compound, space group, system, theory, remark, result, expt.
chalcopyrite copper indium sulfide, -, -, r2SCAN, -, "Eg (r2SCAN, 300 K) 0.28 eV", band gap = 1.5 eV (optical absorption and thermoreflectance)
BaNNbO2, P4mm, at a temperature of 600 K, r2SCAN, -, "lattice thermal conductivity along the a axis 5.6 W m⁻¹ K⁻¹; κL,b 5.6 W m⁻¹ K⁻¹; lattice thermal conductivity along [001] 4.0 W m⁻¹ K⁻¹", -
Be2SeTe, I-42d, -, r2SCAN, -, elastic stiffness constant C11 116 GPa; elastic stiffness constant C12 44.4 GPa; elastic stiffness constant C13 44.9 GPa; elastic stiffness constant C33 116 GPa; elastic stiffness constant C44 60.8 GPa; elastic stiffness constant C66 60.4 GPa, -
LaP2Rh2, P4/nmm, -, r2SCAN, without LO-TO splitting, highest phonon wavenumber at q = 0 (without LO–TO splitting) 362 cm^-1, -
ZnNiAlO4, C2/c, -, r2SCAN+U, -, specific heat at constant volume at 298 K 0.576 J g⁻¹ K⁻¹, -
BaMn2O8P2, R-3, -, r2SCAN+U, -, F_vib including zero-point energy at 50 K 81 meV/atom; F_vib including zero-point energy at 100 K 79 meV/atom; F_vib including zero-point energy at 200 K 69 meV/atom; F_vib including zero-point energy at 298 K 53 meV/atom; F_vib including zero-point energy at 600 K -31 meV/atom; F_vib including zero-point energy at 1000 K -195 meV/atom, -
orthorhombic silver indium sulfide, -, electron carriers, r2SCAN + SOC, -, Seebeck coefficient α for a doping density of 1e+18/cm³ at 300 K -247 uV/K; Seebeck coefficient α for a doping density of 1e+19/cm³ at 300 K -91 uV/K; Seebeck coefficient α for a doping density of 1e+20/cm³ at 300 K -26 uV/K, -
ADP (ammonium dihydrogen phosphate), I-42d, -, HSE06, -, high-frequency dielectric constant ε∞ 2.27; n 1.51; birefringence Δn 0.071; normal-incidence reflectance below the band gap 0.041; electronic polarizability volume 7.37 Å³ per formula unit, "refractive index = 1.5246 (tetragonal, at 589 nm, anisotropic crystal), size of the birefringence = 0.045 (single crystal, green light, optically negative)"
ZnHfF6, Fm-3m, -, r2SCAN, -, energy above the convex hull 14 meV/atom; E_coh per atom 5.14 eV atom⁻¹; density 4.59 g/cm3; ΔHf (incl. SOC) -3.503 eV atom⁻¹, -
Ba4BiOSb, I4mm, free holes, HSE06 + SOC, -, peak thermoelectric power factor per relaxation time at 300 K 3.4 ×10¹⁰ W/(m K² s); peak thermoelectric power factor per relaxation time at 600 K 7.8 ×10¹⁰ W/(m K² s); peak thermoelectric power factor per relaxation time at 900 K 12 ×10¹⁰ W/(m K² s), -
fischesserite Ag3AuSe2, -, -, r2SCAN, -, Se rms vibrational amplitude per axis at 0 K 4.8 pm; Se rms vibrational amplitude per axis at 300 K 13.4 pm; Ag rms vibrational amplitude per axis at 0 K 5.1 pm; Ag rms vibrational amplitude per axis at 300 K 15.2 pm; Au rms vibrational amplitude per axis at 0 K 4.3 pm; Au rms vibrational amplitude per axis at 300 K 14.5 pm, -
Ba2Ca3Sb4, P21/c, -, r2SCAN and r2SCAN+rVV10, -, highest polar LO phonon frequency 223 cm^-1, -
Cu3KTe2, C2/m, electron carriers, HSE06 + SOC, -, Seebeck coefficient α for a doping density of 1e+18/cm³ at 300 K -290 uV/K; Seebeck coefficient α for a doping density of 1e+19/cm³ at 300 K -146 uV/K; Seebeck coefficient α for a doping density of 1e+20/cm³ at 300 K -112 uV/K; Seebeck coefficient α for a doping density of 1e+21/cm³ at 300 K -27 uV/K, -
AgO8P2Ta, C2/m, Ta 4f7/2 photoelectron line, HSE06, -, core-level-to-VBM binding energy difference 25.09 eV, -
alpha-zinc phosphate, C2/c, at a temperature of 600 K, r2SCAN, -, lattice thermal conductivity 1.3 W m⁻¹ K⁻¹; κL (isotopically pure) 1.3 W m⁻¹ K⁻¹; κ_lat (grain size 100 nm) 1.2 W m⁻¹ K⁻¹; lattice thermal diffusivity 0.44 mm²/s; isochoric heat capacity Cv 2.81 MJ/(m³ K); specific-heat-weighted anharmonic phonon linewidth in percent of frequency 6.7, -
STe2Y2, Ibam, at a temperature of 300 K, r2SCAN+rVV10, -, median free path ℓ of the phonons that carry heat 9.4 nm; median group velocity of heat-carrying phonons 1.8 km s⁻¹; median relaxation time of heat-carrying phonons 5.2 ps, -
AgAuTe, C2/m, electrons, HSE06 + SOC, -, Seebeck coefficient α for a doping density of 1e+18/cm³ at 300 K 5 uV/K; Seebeck coefficient α for a doping density of 1e+19/cm³ at 300 K 5 uV/K; Seebeck coefficient α for a doping density of 1e+20/cm³ at 300 K 4 uV/K; Seebeck coefficient α for a doping density of 1e+21/cm³ at 300 K -10 uV/K, -
α-CoI2, P-3m1, -, r2SCAN+U+rVV10, -, average Co vibrational frequency ωav 132 cm^-1; average I vibrational frequency ωav 87 cm^-1, -
Al7Ga6Y4, Im-3m, -, r2SCAN, -, phonon energy ħω below which 50% of the resistivity ρ(77 K) arises 13 meV, -
Heusler Co2SnTi, Fm-3m, -, r2SCAN, -, Raman shift of the strongest line 211 cm^-1, -
AgB2O16S4, P-1, -, r2SCAN, without LO-TO splitting, highest phonon wavenumber at q = 0 (without LO–TO splitting) 1375 cm^-1, -
Sr2ScGaSe5, Cmc21, at 300 K, r2SCAN+rVV10, -, median speed of heat-carrying phonons along the highest-κ direction 1.4 km s⁻¹; median relaxation time τ of the heat carriers in the direction of maximum thermal conductivity 6.9 ps, -
Ag3SbSe4, I-42m, -, r2SCAN+rVV10, -, Δa/a (%) per 1% ΔV/V 0.33; % change in c per 1% change in cell volume 0.33, -
B2Ir3Tb, P6/mmm, -, r2SCAN + SOC, "The undoped crystal's own electrons and holes change the coefficient by 10 μV/K or more up to 10²¹ per cm³ at 300 K, up to 10²¹ at 600 K and up to 10²¹ at 900 K, and the second set's often at heavier doping and lower temperature too. Those values, of which some even have their sign reversed, hang on the overlap, and on giving electrons and holes the same relaxation time. r2SCAN can close a real gap. In the DFT code and without spin-orbit coupling, HSE06 gives these bands no gap", intrinsic conductivity per unit relaxation time (σ/τ) at T = 300 K 350 ×10¹⁸ per Ω m s; intrinsic conductivity per unit relaxation time (σ/τ) at T = 600 K 360 ×10¹⁸ per Ω m s; intrinsic conductivity per unit relaxation time (σ/τ) at T = 900 K 360 ×10¹⁸ per Ω m s, -